First-principles data

spinel iron(II) orthogermanate was studied in r2SCAN+U, where its shear modulus G equals 65 GPa and its Young's modulus of elasticity equals 174 GPa. Within r2SCAN+U, Cu$_{5}$FeSc$_{6}$O$_{13}$ in No. 156 is found to have a shear modulus G of 46 GPa and a Young's modulus of elasticity of 126 GPa. Within r2SCAN meta-GGA, Ba2SrWO6 in Fm-3m is found to have a shear modulus G of 46 GPa and a Young's modulus of elasticity of 121 GPa. Within r2SCAN+U, BiWO$_{4}$ in No. 12 is found to have a shear modulus G of 66 GPa and a Young's modulus of elasticity of 165 GPa. Ti$_{3}$SnN in No. 221 was studied in r2SCAN meta-GGA, where its shear modulus G equals 75 GPa and its Young's modulus of elasticity equals 193 GPa. Within r2SCAN meta-GGA, ZrWC$_{2}$ in No. 166 is found to have a shear modulus G of 213.1 GPa and a Young's modulus of elasticity of 519 GPa. Mn$_{2}$Fe$_{2}$OsF$_{15}$ in No. 167 was studied in r2SCAN+U, where its shear modulus G equals 20 GPa and its Young's modulus of elasticity equals 45 GPa. Hg3Cd4Te6I2 in Cm was studied in r2SCAN meta-GGA, where its shear modulus G equals 9 GPa and its Young's modulus of elasticity equals 25 GPa. copper(II) metasilicate (CuSiO$_{3}$) in No. 11 was studied in r2SCAN+U, where its shear modulus G equals 47 GPa and its Young's modulus of elasticity equals 117 GPa. Within r2SCAN+U, CsCuNi$_{3}$O$_{8}$ in No. 194 is found to have a shear modulus G of 28 GPa and a Young's modulus of elasticity of 72 GPa. Within r2SCAN+rVV10, InSbSe in No. 6 is found to have a shear modulus G of 11 GPa and a Young's modulus of elasticity of 28 GPa. NaGd$_{4}$H$_{3}$Br$_{8}$ in No. 6 was studied in r2SCAN meta-GGA, where its shear modulus G equals 15 GPa and its Young's modulus of elasticity equals 36 GPa. Within r2SCAN meta-GGA, Zr$_{4}$Co$_{2}$In$_{4}$Sn in No. 10 is found to have a shear modulus G of 63 GPa and a Young's modulus of elasticity of 156 GPa. Within r2SCAN+rVV10, Zr(HPO$_{4}$)F$_{2}$ in No. 12 is found to have a shear modulus G of 19 GPa and a Young's modulus of elasticity of 51 GPa. SrPbSn in No. 10 was studied in r2SCAN+rVV10, where its shear modulus G equals 19 GPa and its Young's modulus of elasticity equals 50 GPa. antimony arsenide (SbAs) in No. 166 was studied in r2SCAN+D4, where its shear modulus G equals 18 GPa and its Young's modulus of elasticity equals 44 GPa. Within r2SCAN+U, LuCu$_{2}$O$_{4}$ in No. 88 is found to have a shear modulus G of 77 GPa and a Young's modulus of elasticity of 202 GPa. Within r2SCAN+rVV10, vanadium monoarsenide (VAs) in No. 194 is found to have a shear modulus G of 82.2 GPa and a Young's modulus of elasticity of 198 GPa. Within r2SCAN meta-GGA, silver gallium disulfide (AgGaS$_{2}$) in No. 227 is found to have a shear modulus G of 37 GPa and a Young's modulus of elasticity of 98 GPa. In experiments on AgGaS2 (I-42d), the shear modulus is 19 GPa and the Young's modulus is 52 GPa. Within r2SCAN meta-GGA, tellurium(VI) oxide (TeO$_{3}$) in No. 70 is found to have a shear modulus G of 26 GPa and a Young's modulus of elasticity of 69 GPa. Within r2SCAN+U, Co$_{2}$VO$_{4}$ in No. 8 is found to have a shear modulus G of 41 GPa and a Young's modulus of elasticity of 115 GPa. YHfRuO6 in P-31c was studied in DFT (PBEsol), where its shear modulus G equals 68 GPa and its Young's modulus of elasticity equals 180 GPa. Within r2SCAN+U, GeVO3 in R-3 is found to have a shear modulus G of 105 GPa and a Young's modulus of elasticity of 270 GPa. L10 platinum manganese was studied in r2SCAN meta-GGA, where its shear modulus G equals 95 GPa and its Young's modulus of elasticity equals 243 GPa. Mo$_{2}$Re$_{2}$H$_{3}$ in No. 164 was studied in r2SCAN meta-GGA, where its shear modulus G equals 194 GPa and its Young's modulus of elasticity equals 484 GPa. (NO$_{2}$)$_{2}$Zr$_{4}$(NO$_{3}$)(PO$_{4}$)$_{2}$(OH)F$_{10}$ in No. 1 was studied in r2SCAN meta-GGA, where its shear modulus G equals 15 GPa and its Young's modulus of elasticity equals 37 GPa. Ti6C2N in P42/mnm was studied in r2SCAN meta-GGA, where its shear modulus G equals 124 GPa and its Young's modulus of elasticity equals 309 GPa. ZrTi$_{2}$O$_{2}$ in No. 65 was studied in r2SCAN meta-GGA, where its shear modulus G equals 121 GPa and its Young's modulus of elasticity equals 301 GPa. Nb4Fe5Sb4 in P-43m was studied in r2SCAN meta-GGA, where its shear modulus G equals 78 GPa and its Young's modulus of elasticity equals 201 GPa. CoPtSn$_{2}$ in No. 164 was studied in DFT (PBEsol), where its shear modulus G equals 57 GPa and its Young's modulus of elasticity equals 150 GPa. Within r2SCAN meta-GGA, SmMn$_{2}$Ge$_{2}$ in No. 139 is found to have a shear modulus G of 55 GPa and a Young's modulus of elasticity of 135 GPa. Within r2SCAN meta-GGA, Cu2MnAl Heusler alloy in Fm-3m is found to have a shear modulus G of 54 GPa and a Young's modulus of elasticity of 142 GPa. As measured, it has a shear modulus of 50.9 GPa (300 K, Hill average of the elastic constants measured by Michelutti et al.) and a Young's modulus of 132.2 GPa (300 K, Hill average of the elastic constants measured by Michelutti et al.).